{"compound": "ordered HfPtZn0.5Hg0.5", "space_group": "C2/m", "system": "+0.8% biaxial strain in the (001) plane", "method": "HSE06 hybrid DFT", "calculated band gap [eV]": 0.00}
{"compound": "B5N2PAs2", "space_group": "Cm", "method": "TASK", "calculated band gap [eV]": 1.02}
{"compound": "PdCuSc2 intermetallic", "space_group": "Fm-3m", "system": "on the lattice of PdCuAl2", "method": "HSE06 hybrid DFT", "calculated band gap [eV]": 0.00}
{"compound": "vanadium oxymonochloride (VOCl)", "space_group": "C2/m", "method": "HSE06+D3(BJ)", "remark": "doubtful", "calculated band gap [eV]": 2.25, "experiment": "VOCl (Pmmn): band gap 2.0 eV"}
{"compound": "NbVB8 (niobium vanadium boride)", "space_group": "C2/m", "method": "GAM", "calculated band gap [eV]": 0.00}
{"compound": "V4Mo3 intermetallic", "space_group": "R-3m", "method": "HSE06 hybrid DFT", "calculated band gap [eV]": 0.00}
{"compound": "FeCo4Al3 intermetallic", "space_group": "P4/mmm", "system": "on the lattice of FeCo4Ga3", "method": "HSE12s", "calculated band gap [eV]": 0.00}
{"compound": "SnBi2Se2Te2", "space_group": "R3m", "system": "+1.6% biaxial strain in the (0001) plane, other dimensions held", "method": "DFT-LDA", "calculated band gap [eV]": 0.00}
{"compound": "Pt10GaSn", "space_group": "P-1", "method": "HSE06 hybrid DFT", "calculated band gap [eV]": 0.00}
{"compound": "K2ThCu2S4", "space_group": "C2/m", "system": "+1% biaxial strain in the (100) plane", "method": "CAM-B3LYP+SOC", "calculated band gap [eV]": 4.90, "experiment": "unstrained K2ThCu2S4 (C2/m): optical gap 2.17 eV (at an unstated temperature, by optical spectroscopy)"}
{"compound": "Na2InSbIBr5", "space_group": "P1", "method": "r2SCANh", "calculated band gap [eV]": 2.40}
{"compound": "antifluorite dicalcium germanide", "system": "-1.5% biaxial strain in the (001) plane", "method": "WC", "calculated band gap [eV]": 0.43}
{"compound": "Mg6AlGa", "space_group": "P4/mmm", "method": "OFR2", "calculated band gap [eV]": 0.00}
{"compound": "aluminium monosulfide (AlS)", "space_group": "P6_3/mmc", "system": "at 1.5 GPa", "method": "DD-RSH-CAM", "calculated band gap [eV]": 2.67}
{"compound": "ordered Sc0.5In0.25Al0.25N", "space_group": "C2/m", "method": "B1WC", "calculated band gap [eV]": 2.73}
{"compound": "strontium metaborate (SrB2O4)", "space_group": "Cccm", "system": "on the lattice of CaB2O4", "method": "PBEsol+D3(BJ)", "calculated band gap [eV]": 5.72}
{"compound": "Ba3SrMg2S6", "space_group": "Cm", "method": "HSE06 hybrid DFT", "calculated band gap [eV]": 3.15}
{"compound": "ordered PdSeI0.5Br1.5", "space_group": "Pm", "method": "HISS+SOC", "calculated band gap [eV]": 0.24}
{"compound": "ordered Ca3Mg0.5Cd1.5Ga", "space_group": "I4mm", "method": "r2SCAN meta-GGA", "calculated band gap [eV]": 0.00}
{"compound": "ordered Ga0.75Al0.25P0.25As0.75", "space_group": "Pmm2", "system": "+1.5% uniaxial strain along [010], other dimensions held", "method": "PBEsol+D3", "calculated band gap [eV]": 0.89}
{"compound": "Pb2Ge2STe3", "space_group": "R3m", "system": "+2.4% biaxial strain in the (0001) plane", "method": "GGA-PBEsol", "calculated band gap [eV]": 0.48}
{"compound": "AgCNS", "space_group": "Cm", "method": "LAK", "calculated band gap [eV]": 2.47, "experiment": "AgCNS (C2/c): band gap 3.4 eV (powder, nanostructure, diffuse reflectance)"}
{"compound": "Na2TaBiO6", "space_group": "R3", "method": "DD-RSH-CAM", "calculated band gap [eV]": 4.01}
{"compound": "Nb2Ni4Al3Ge3 (niobium nickel aluminum germanide)", "space_group": "I4/mmm", "system": "at 5 GPa", "method": "r2SCAN meta-GGA", "calculated band gap [eV]": 0.00}
{"compound": "AlBN2", "space_group": "Pmc2_1", "method": "HSE06 hybrid DFT", "calculated band gap [eV]": 5.51}
{"compound": "CdAl2Te4 (cadmium aluminum telluride)", "space_group": "P-42m", "system": "on the lattice of ZnAl2Te4", "method": "HSE06 hybrid DFT", "calculated band gap [eV]": 2.20}
{"compound": "gallium orthotantalate (GaTaO4)", "space_group": "Cmmm", "system": "+3% uniaxial strain along [100], other dimensions held", "method": "QSGW", "calculated band gap [eV]": 4.56, "experiment": "unstrained GaTaO4 (P2/c): band gap 4.61 eV (powder, diffuse reflectance)"}
{"compound": "Co4AsP3SeS3", "space_group": "R3", "method": "evGW0@PBEsol", "calculated band gap [eV]": 1.68}
{"compound": "MgZn2S2Te", "space_group": "Imm2", "method": "r2SCAN meta-GGA", "calculated band gap [eV]": 1.65}
{"compound": "caesium auride (CsAu)", "space_group": "Fm-3m", "method": "MN15-L", "calculated band gap [eV]": 1.79, "experiment": "CsAu (Pm-3m): band gap 2.5 eV"}
{"compound": "Li3CuCl4 (lithium copper chloride)", "space_group": "R3m", "method": "r2SCAN50+SOC", "calculated band gap [eV]": 7.13}
{"compound": "Al2Se2Te", "space_group": "I4_1md", "system": "-3% uniaxial strain along [100]", "method": "HLE17", "calculated band gap [eV]": 2.96}